formula; symmetry; case; method; remark; result; expt.
SrAg6As2; P4/mmm, tetragonal; at a pressure of 6 GPa; DFT (r2SCAN); -; "a-axis lattice constant 4.142 Å; unit-cell parameter c 9.849 Å; density 8.694 g/cm3; average nearest-neighbor distance ⟨dNN⟩ 2.749 Å; shortest As–neighbor distance in the first coordination shell 2.608 Å; d_max from As to its first coordination shell 2.652 Å"; -
NaCdF3; R3c, rhombohedral; ε_[11-20] = -2%, uniaxial; DFT (r2SCAN); -; "median photon energy of the optical transitions 12.88 eV; energy relative to the unstrained structure 1.004 meV/atom; stress along the uniaxial loading direction (positive for tension) -1.071 GPa"; -
CuGaTeS; Cc, monoclinic; (001)-plane biaxial strain: +2%, cell clamped out of plane; DFT (PBEsol); -; ⟨σ∥⟩ (tension positive) 2.711 GPa; -
TiNbC; P3m1, trigonal; P3m1 ordering, 25% unlike pairs; vdW-DF-cx; doubtful: it includes the strain energy of another functional's geometry; energy measured from that of the P-3m1 ordering with an unlike-pair fraction of 12% 7.106 meV/atom; -
Na2GeN2; C2/m; -; sX-LDA; -; calculated bandgap energy 1.00 eV; -
K2Li2CuPdS4; Cm, monoclinic; -; BEEF-vdW; -; density of states within about 0.2 eV of the Fermi energy 0.259 states/eV per atom; -
BeCaO2; I-42d, tetragonal; (001)-plane biaxial strain: +1.5%, cell clamped out of plane; hybrid DFT (HSE06); -; "average nearest-neighbor distance ⟨dNN⟩ 1.849 Å; shortest Be–neighbor distance in the first coordination shell 1.686 Å; d_max from Be to its first coordination shell 1.686 Å"; -
La5Y3Sb8; R-3m; -; vdW-DF3-opt1; -; formation energy from the elements -1.26 eV/atom; -
CrZn12; Im-3; -; HSE12s; not the ground state; net magnetic moment μ 0.32 μB/atom; -
LaY3Ag4O4; I4mm, tetragonal; ε_biax = +2% in the (100) plane; optPBE-vdW; -; density of states within about 0.4 eV of the Fermi energy 0.239 states/eV per atom; -
ordered RbMg0.5Hg0.5F3; Fm-3m, cubic; -; vdW-DF-cx; -; "Poisson's ratio from the Hill-averaged bulk and shear moduli 0.309; vL (polycrystal) 4.242 km s⁻¹; isotropic aggregate VS 2.232 km s⁻¹; Debye characteristic temperature from elastic data 293.9 K"; -
Mn4SnC2As; P-6m2, hexagonal; -; DFT-LDA; not the ground state; "density of states within about 0.2 eV of the Fermi energy 0.778 states/eV per atom; spin polarization near EF -11.73 %; G_VRH 78.60 GPa; VRH-averaged elastic modulus E 205.1 GPa; elastic constant C11 279.1 GPa; elastic constant C12 119.2 GPa"; -
Ba6ScPbO2; P4/mmm, tetragonal; P4/mmm ordering, 67% unlike pairs; DFT (r2SCAN); -; "density of states within about 0.4 eV of the Fermi energy 0.895 states/eV per atom; energy difference ΔE with respect to the Fm-3m ordered configuration -17.09 meV/atom"; -
MgGa2SSe3; P1, triclinic; -; DFT (r2SCAN); -; formation energy from the elements -0.97 eV/atom; -
Cd5Hg3Se6Te2; R3m; -; DFT (PBEsol); -; volume 29.8 Å^3/atom; -
CrMnO3; Pna21; -; PBE+U; -; volume 10.2 Å^3/atom; -
V2CrFe; Fm-3m, cubic; -; MACE-MPA-0 (machine-learned potential); -; bulk modulus 239 GPa; -
LuBiO4; I41/amd, tetragonal; -; DFT (PBEsol); -; electron effective mass m* 0.16 mₑ; -
RbPrTe2; R-3m, rhombohedral; -; SevenNet-0 (machine-learned potential); -; "elastic constant C44 9.52 GPa; Poisson's ratio from the Hill-averaged bulk and shear moduli 0.298; vL (polycrystal) 2.663 km s⁻¹; isotropic aggregate VS 1.429 km s⁻¹; Debye characteristic temperature from elastic data 137.9 K"; -
Mg6Ir2Ag; P-3m1; -; DFT (r2SCAN); -; density of states within about 0.2 eV of the Fermi energy 0.405 states/eV per atom; -
TaV3Co4Ge4; Cm, monoclinic; -; HSE12; -; density of states within about 0.4 eV of the Fermi energy 0.216 states/eV per atom; -
Rb2SrZn2S4; C2/m, monoclinic; fixed Rb2CaZn2S4 cell; DFT (PBEsol); -; calculated bandgap energy 2.20 eV; -
InSbSeTe2; R-3m, rhombohedral; R-3m ordering, 0% unlike pairs; SOGGA11; doubtful; density of states within about 0.4 eV of the Fermi energy 0.306 states/eV per atom; -
Cs2LiBiI6; Fm-3m, cubic; -; DFT (PBEsol); -; volume 42.0 Å^3/atom; -
ordered Ba0.25Sr0.75O; Pm-3m, cubic; -; PBEsol+U; -; calculated bandgap energy 2.38 eV; -
SrV10O15; Cmce; +3% uniaxial strain along [010]; DFT (r2SCAN); doubtful; net magnetic moment μ 0.20 μB/atom; -
SrCaIrPtSn4; Amm2; +0.5% biaxial strain in the (001) plane; hybrid DFT (HSE06); -; calculated bandgap energy 0.00 eV; -
NiGe2; C2/m, monoclinic; -; DFT (r2SCAN); -; formation energy from the elements -0.03 eV/atom; -
Hf2TiPd2Ni2Sb4; Pm, monoclinic; -; PET-OMat-S (machine-learned potential); -; "G_VRH 27.44 GPa; VRH-averaged elastic modulus E 75.52 GPa; Poisson's ratio from the Hill-averaged bulk and shear moduli 0.376; vL (polycrystal) 3.825 km s⁻¹; isotropic aggregate VS 1.703 km s⁻¹; Debye characteristic temperature from elastic data 212.5 K"; -
Pb2CdSnSe4; R-3m, rhombohedral; -; DFT (PBEsol); without LO-TO splitting; highest optical phonon frequency at Γ 156 cm^-1; -
CaMg5Se6; C2/m, monoclinic; ε_biax = -0.8% in the (100) plane; hybrid DFT (HSE06); -; "a-axis lattice constant 6.813 Å; b 11.67 Å; unit-cell parameter c 6.731 Å; density 4.176 g/cm3; average nearest-neighbor distance ⟨dNN⟩ 2.692 Å; shortest Se–neighbor distance in the first coordination shell 2.650 Å"; -
zinc-blende GaN; F-43m; -1.6% uniaxial strain along [110]; DFT (PBEsol); without LO-TO splitting; highest optical phonon frequency at Γ 548 cm^-1; unstrained GaN (F-43m): highest zone-centre phonon = 552 cm⁻¹